{"compound": "SnGe", "space_group": "R-3m, no. 166", "method": "DFT-PBE", "unit-cell edge length a [angstrom]": 4.383, "lattice constant c [angstrom]": 21.80, "D_calc [g/cm^3]": 5.257, "mean nearest-neighbour distance [angstrom]": 2.658, "minimum interatomic distance excluding H atoms [angstrom]": 2.632}
{"compound": "CoNiB2", "space_group": "Amm2, no. 38", "method": "DFT-PBEsol", "unit-cell edge length a [angstrom]": 2.976, "length of lattice vector b [angstrom]": 2.871, "lattice constant c [angstrom]": 7.217, "D_calc [g/cm^3]": 7.502, "mean nearest-neighbour distance [angstrom]": 1.932, "minimum nearest-neighbour distance [angstrom]": 1.807}
{"compound": "TaMoC2", "space_group": "P-6m2, no. 187", "method": "DFT (r2SCAN)", "unit-cell edge length a [angstrom]": 2.976, "lattice constant c [angstrom]": 5.700, "D_calc [g/cm^3]": 11.43, "mean nearest-neighbour distance [angstrom]": 2.215, "minimum nearest-neighbour distance [angstrom]": 2.197}
{"compound": "Ge", "space_group": "Ia-3", "system": "Sb substituting for Ge, 3.12% Sb", "method": "DFT-PBEsol", "unit-cell edge length a [angstrom]": 6.989, "mean dopant–neighbour distance over the 4 closest atoms [angstrom]": 2.686, "change in average atomic volume [%]": 1.735}
{"compound": "TaSi3C4", "space_group": "P3m1", "method": "DFT-PBEsol", "unit-cell edge length a [angstrom]": 3.150, "lattice constant c [angstrom]": 10.56, "D_calc [g/cm^3]": 5.730, "mean nearest-neighbour distance [angstrom]": 1.920, "average nearest-neighbor distance around Ta (CN = 4) [angstrom]": 2.063}
{"compound": "silicon diselenide", "space_group": "C2/c, no. 15", "method": "PBE+D3(BJ)", "unit-cell edge length a [angstrom]": 11.13, "length of lattice vector b [angstrom]": 5.858, "lattice constant c [angstrom]": 5.839}
{"compound": "HfTa3Si4", "space_group": "Pmm2", "method": "DFT-PBE", "unit-cell edge length a [angstrom]": 3.372, "length of lattice vector b [angstrom]": 7.995, "lattice constant c [angstrom]": 4.910, "D_calc [g/cm^3]": 10.46, "mean nearest-neighbour distance [angstrom]": 2.672, "average nearest-neighbor distance around Hf (CN = 12) [angstrom]": 2.923}
{"compound": "InGaSe2", "space_group": "R3m", "system": "Hg substituting for In, 1 in 7", "method": "PBE+D3(BJ)", "unit-cell edge length a [angstrom]": 3.913, "lattice constant c [angstrom]": 23.88, "mean dopant–neighbour distance over the 4 closest atoms [angstrom]": 2.672, "change in average atomic volume [%]": -0.984}
{"compound": "VSiC2", "space_group": "R3m", "method": "DFT-PBEsol", "unit-cell edge length a [angstrom]": 3.085, "lattice constant c [angstrom]": 15.76, "D_calc [g/cm^3]": 3.952, "mean nearest-neighbour distance [angstrom]": 1.901, "minimum nearest-neighbour distance [angstrom]": 1.871}
{"compound": "zinc-blende ZnS", "space_group": "F-43m", "system": "As substituting for S, 1 in 16", "method": "DFT (r2SCAN)", "unit-cell edge length a [angstrom]": 5.402, "mean dopant–neighbour distance over the 4 closest atoms [angstrom]": 2.378, "change in average atomic volume [%]": 0.955}
{"compound": "CoNiGe2Si2", "space_group": "R3m", "method": "DFT-PBEsol", "unit-cell edge length a [angstrom]": 3.880, "lattice constant c [angstrom]": 19.02}
{"compound": "Ge3Si3N8", "space_group": "P-6, no. 174", "system": "O_{N} center (next to 3 Si), 1 in 16", "method": "DFT-PBE", "unit-cell edge length a [angstrom]": 7.958, "lattice constant c [angstrom]": 3.028, "mean dopant–neighbour distance over the 3 closest atoms [angstrom]": 1.829, "change in average atomic volume [%]": 2.057}
{"compound": "Zr2TaC2N", "space_group": "I4/mmm", "system": "Sn substituting for Zr, 1 in 10", "method": "DFT (r2SCAN)", "unit-cell edge length a [angstrom]": 3.263, "lattice constant c [angstrom]": 13.74, "mean dopant–neighbour distance over the 6 closest atoms [angstrom]": 2.319, "change in average atomic volume [%]": 0.329}
{"compound": "lithium thioantimonite", "space_group": "R-3, no. 148", "system": "Zn_{Sb} center, 1 in 4", "method": "DFT-PBEsol", "unit-cell edge length a [angstrom]": 6.931, "lattice constant c [angstrom]": 18.76, "mean dopant–neighbour distance over the 3 closest atoms [angstrom]": 2.521, "change in average atomic volume [%]": -4.869}
{"compound": "La2SbF2Cl", "space_group": "P4mm, no. 99", "method": "DFT-PBE", "unit-cell edge length a [angstrom]": 4.365, "lattice constant c [angstrom]": 7.120}
{"compound": "Nb4S5Se3", "space_group": "P3m1, no. 156", "system": "Cl_{S} center (site 4 of 5), 6.67% Cl", "method": "r2SCAN+D3(BJ)", "unit-cell edge length a [angstrom]": 3.375, "lattice constant c [angstrom]": 24.96, "mean dopant–neighbour distance over the 3 closest atoms [angstrom]": 2.571, "change in average atomic volume [%]": 0.157}
{"compound": "Ag9Au5", "space_group": "P3m1, no. 156", "system": "Hg_{Au} center (site 4 of 5), 6.67% Hg", "method": "DFT-PBEsol", "remark": "doubtful: differences from other cells or methods may come from unequal k-meshes, smearings or other settings", "unit-cell edge length a [angstrom]": 2.858, "lattice constant c [angstrom]": 33.36, "mean dopant–neighbour distance over the 12 closest atoms [angstrom]": 2.919, "change in average atomic volume [%]": 0.289}
{"compound": "W3Mo5N8", "space_group": "P-6m2, no. 187", "method": "DFT (r2SCAN)", "unit-cell edge length a [angstrom]": 2.847, "lattice constant c [angstrom]": 22.99}
{"compound": "rhombohedral antimony", "space_group": "R-3m, no. 166", "method": "DFT (r2SCAN)", "unit-cell edge length a [angstrom]": 4.345, "lattice constant c [angstrom]": 11.62, "experiment": "a = 4.307, c = 11.273 Å (rhombohedral, hexagonal axes)"}
{"compound": "Sn3Si5Ge8", "space_group": "Pmm2", "system": "Sb substituting for Si (site 3 of 4), 1 in 10", "method": "DFT-PBE", "unit-cell edge length a [angstrom]": 4.178, "length of lattice vector b [angstrom]": 8.308, "lattice constant c [angstrom]": 11.71, "mean dopant–neighbour distance over the 4 closest atoms [angstrom]": 2.699, "change in average atomic volume [%]": 2.587}
{"compound": "LiZnP", "space_group": "F-43m", "method": "DFT (LDA)", "unit-cell edge length a [angstrom]": 5.594, "D_calc [g/cm^3]": 3.918, "mean nearest-neighbour distance [angstrom]": 2.422, "average nearest-neighbor distance around P (CN = 8) [angstrom]": 2.422, "experiment": "a = 5.755 Å (MgAgAs type)"}
{"compound": "BaBe3O4", "space_group": "P-62c, no. 190", "system": "F_{O} center (5-fold site), 1 in 32", "method": "DFT-PBE", "unit-cell edge length a [angstrom]": 4.687, "lattice constant c [angstrom]": 9.307, "mean dopant–neighbour distance over the 2 closest atoms [angstrom]": 1.824, "change in average atomic volume [%]": 0.524}
{"compound": "PbFCl-type samarium oxychloride", "method": "DFT-PBEsol", "unit-cell edge length a [angstrom]": 3.918, "lattice constant c [angstrom]": 6.708, "D_calc [g/cm^3]": 6.510, "mean nearest-neighbour distance [angstrom]": 2.540, "minimum nearest-neighbour distance [angstrom]": 2.282, "experiment": "a = 3.986, c = 6.729 Å (tetragonal layered, DyOCl-type, 300 K, powder X-ray diffraction)"}
{"compound": "PdAu", "space_group": "R-3m, no. 166", "method": "DFT-PBEsol", "unit-cell edge length a [angstrom]": 2.822, "lattice constant c [angstrom]": 13.69}
{"compound": "Ni", "space_group": "Fm-3m", "method": "DFT-PBE", "unit-cell edge length a [angstrom]": 3.520, "experiment": "a = 3.524 Å (powder, standard reference value, from (222) reflection, X-ray diffraction)"}
{"compound": "2H-CuAlO2", "space_group": "P63/mmc", "system": "Mg substituting for Al, under -1% of biaxial strain in the (0001) plane, 1 in 8", "method": "DFT-PBEsol", "unit-cell edge length a [angstrom]": 2.821, "lattice constant c [angstrom]": 11.30, "mean dopant–neighbour distance over the 6 closest atoms [angstrom]": 1.981, "change in average atomic volume [%]": -0.176}
{"compound": "In3Ga2PAs4", "space_group": "Cm, no. 8", "method": "DFT-PBEsol", "unit-cell edge length a [angstrom]": 7.202, "length of lattice vector b [angstrom]": 4.158, "lattice constant c [angstrom]": 17.17}
{"compound": "WTaTe4", "space_group": "P-6m2, no. 187", "system": "Bi_{Ta} center, 1 in 4", "method": "rev-vdW-DF2", "unit-cell edge length a [angstrom]": 3.651, "lattice constant c [angstrom]": 14.16, "mean dopant–neighbour distance over the 6 closest atoms [angstrom]": 3.028, "change in average atomic volume [%]": 3.961}
{"compound": "K2CdSiSe4", "space_group": "I-4, no. 82", "system": "In_{Cd} center, 1 in 4", "method": "DFT-PBE", "unit-cell edge length a [angstrom]": 7.544, "lattice constant c [angstrom]": 8.953, "mean dopant–neighbour distance over the 4 closest atoms [angstrom]": 2.840, "change in average atomic volume [%]": 2.150}
{"compound": "W2Mo2S7Se", "space_group": "P3m1, no. 156", "system": "Bi_{Se} center, 1 in 4", "method": "PBE+D3(BJ)", "unit-cell edge length a [angstrom]": 3.167, "lattice constant c [angstrom]": 24.61, "mean dopant–neighbour distance over the 3 closest atoms [angstrom]": 2.865, "change in average atomic volume [%]": 1.065}
{"compound": "Si2CGe", "space_group": "I-42d, no. 122", "system": "Sb_{Ge} center, 1 in 8", "method": "DFT (r2SCAN)", "unit-cell edge length a [angstrom]": 5.025, "lattice constant c [angstrom]": 9.568, "mean dopant–neighbour distance over the 4 closest atoms [angstrom]": 2.518, "change in average atomic volume [%]": 1.363}
{"compound": "gallium phosphide", "system": "Si_{P} center, 1 in 16", "method": "DFT-PBEsol", "unit-cell edge length a [angstrom]": 5.444, "mean dopant–neighbour distance over the 4 closest atoms [angstrom]": 2.363, "change in average atomic volume [%]": 0.462}